Simulation summary

## MnCo2Sn [Fm-3m, No. 225]
r2SCAN+rVV10 results
mean atomic volume: 13.0 Å³ per atom
expt.: volume = 13.57 Å³/atom (diffraction)